As1 Cd1 in Pbca by HSE06 -> computed smallest direct gap 0.90 eV
Cs2 I6 Ni1 V1 in Fm-3m by HSE06 -> computed smallest direct gap 1.65 eV
Al1 Bi2 O8 Re1 in Pm by r2SCAN -> computed smallest direct gap 3.10 eV
marcasite iron(II) disulfide by HSE06 -> computed smallest direct gap 2.92 eV
tetraindium tritelluride in Pnnm by HSE06 -> computed smallest direct gap 0.48 eV [lab value: band gap 0.46 eV]
As1 Rb1 Te1 Zn2 in Pnma by HSE06 -> computed smallest direct gap 1.44 eV, mass density 5.15 g/cc, energy above the lowest-energy combination of other phases 33 meV per atom
I-copper tungsten selenide by r2SCAN -> computed smallest direct gap 1.65 eV
selenium(IV) oxide in P212121 by r2SCAN -> computed smallest direct gap 3.60 eV
TlTcO4 in Pnma by HSE06 -> computed smallest direct gap 3.46 eV, computed Eg (with SOC) 3.30 eV
barium sulphide in P63/mmc by HSE06 -> computed smallest direct gap 3.16 eV [lab value: BaS (NaCl type, Fm-3m): smallest direct gap 3.94 eV (single crystal, 2 K, direct gap at X point)]
Ag1 Cl1 Sb2 Se3 in C2/m by r2SCAN+rVV10 -> computed smallest direct gap 0.61 eV
KLiO in P4/nmm by HSE06 -> computed smallest direct gap 4.53 eV, mass density 2.60 g/cc, energy above the lowest-energy combination of other phases 29 meV per atom
K2 O3 Pb2 in I213 by HSE06 -> computed smallest direct gap 2.45 eV, computed Eg (with SOC) 1.76 eV
Ruddlesden–Popper Nd2Ti2O5S2 by HSE06 (remark: 4f levels left out) -> computed smallest direct gap 2.04 eV
PtSnS in R3 by HSE06 -> computed smallest direct gap 1.57 eV
Ag1 Al1 As2 Cs2 in Ibam by r2SCAN -> computed smallest direct gap 1.31 eV
Cl1 Cu1 Hg1 S1 in Pmma by HSE06 -> computed smallest direct gap 2.17 eV
Ag1 C2 Li1 in P-6m2 by HSE06 -> computed smallest direct gap 3.23 eV
Ga4 Se3 Sn1 Te1 in Pa-3 by HSE06 -> computed smallest direct gap 1.98 eV
Ca3 O4 Pb1 in Pm-3m by HSE06 -> computed smallest direct gap 1.59 eV, mass density 5.42 g/cc
K1 La1 O6 Ti2 in Amm2 by HSE06 -> computed smallest direct gap 3.68 eV
α-NaTiO(PO4) by HSE06 -> computed smallest direct gap 4.96 eV
Cs1 K1 O3 Sn2 in Cm by r2SCAN -> computed smallest direct gap 1.51 eV
As2 Cs2 Ga1 Li1 in Pmm2 by r2SCAN -> computed smallest direct gap 0.17 eV
TlAuCl4 in C2/c by HSE06 -> computed smallest direct gap 2.46 eV
O1 P1 Y1 Zn1 in R-3m by HSE06 -> computed smallest direct gap 2.10 eV
Al1 O2 Tl1 in Fd-3m by r2SCAN -> computed smallest direct gap 2.88 eV
Cs4 S1 Se3 Te2 in Pc by r2SCAN+rVV10 -> computed smallest direct gap 1.18 eV
Br3 Ca1 O4 Sb3 in I4mm by HSE06 -> computed smallest direct gap 1.92 eV
F2 O3 Sc1 Ta1 in Pba2 by PBE0 -> computed smallest direct gap 5.83 eV, computed Eg (with SOC) 5.07 eV, mass density 5.65 g/cc
LiLaS2 in R-3m by HSE06 -> computed smallest direct gap 3.60 eV
As1 Na1 Zn1 in Pnma by HSE06+D3 -> computed smallest direct gap 1.44 eV, mass density 4.96 g/cc, energy above the lowest-energy combination of other phases -143 meV per atom